r2SCAN meta-GGA gives zirconium germanate (ZrGeO4) [I4_1/amd] a bulk modulus of 212 GPa. Experimentally, ZrGeO4 (I41/a) has a bulk modulus of 238 GPa (high-pressure angle-dispersive powder X-ray diffraction).

r²SCAN+rVV10 predicts that potassium tetraperoxoniobate (K3Nb(O2)4) [I-42m] has a bulk modulus of 43 GPa.

r2SCAN meta-GGA predicts that MoCd31Se32 [Pm-3m] has a bulk modulus of 67 GPa.

r²SCAN+U+rVV10 predicts that Ta2Ni2Mg2O9 [P-3c1] has a bulk modulus of 184 GPa.

r²SCAN+rVV10 gives Dy4AsTe3 [Cmmm] a bulk modulus of 72 GPa.

r2SCAN meta-GGA gives lithium niobate-type magnesium metatitanate a bulk modulus of 176 GPa. In the lab, MgTiO3 (R-3) shows a bulk modulus of 161 GPa (single crystal, high-pressure single-crystal X-ray diffraction).

r2SCAN meta-GGA gives GaTa2C MAX phase a bulk modulus of 211 GPa.

r2SCAN meta-GGA predicts that Ni9Li13O22 [P-1] has a bulk modulus of 134 GPa.

r2SCAN meta-GGA gives Pt2IrThB [P4mm] a bulk modulus of 209 GPa.

r²SCAN+rVV10 predicts that YCoGe [Pnma] has a bulk modulus of 97 GPa.

r2SCAN meta-GGA predicts that cubic perovskite strontium hafnate has a bulk modulus of 175 GPa.

DFT (PBEsol) predicts that Al15PdY16O48 [P-1] has a bulk modulus of 202 GPa.

r2SCAN meta-GGA gives AlB2-type Ga2Dy a bulk modulus of 84 GPa.

DFT (PBEsol) predicts that orthorhombic palladium monosilicide has a bulk modulus of 171 GPa.

r2SCAN meta-GGA predicts that D019 Al3Gd has a bulk modulus of 72 GPa.

r²SCAN+rVV10 predicts that AgZn2O4B [P2_1/c] has a bulk modulus of 81 GPa.

r2SCAN meta-GGA predicts that Nb4VSi3 [I4/mcm] has a bulk modulus of 199 GPa.

r2SCAN meta-GGA predicts that Rh4SrSb12 [Im-3] has a bulk modulus of 92 GPa.

r2SCAN meta-GGA gives SmNaO2 [I4_1/amd] a bulk modulus of 99 GPa.

r2SCAN meta-GGA gives Ni2Mn [Immm] a bulk modulus of 166 GPa.

r2SCAN meta-GGA predicts that WVO4 [Pbcn] has a bulk modulus of 237 GPa.

r²SCAN+rVV10 predicts that FeB-type titanium monosilicide [Pnma] has a bulk modulus of 158 GPa.

r²SCAN+rVV10 gives rock-salt MgSe [Fm-3m] a bulk modulus of 68 GPa. As measured, it has a bulk modulus of 62.8 GPa (powder, energy-dispersive X-ray diffraction under pressure).

r2SCAN meta-GGA gives LuGaB2O6 [R-3] a bulk modulus of 186 GPa.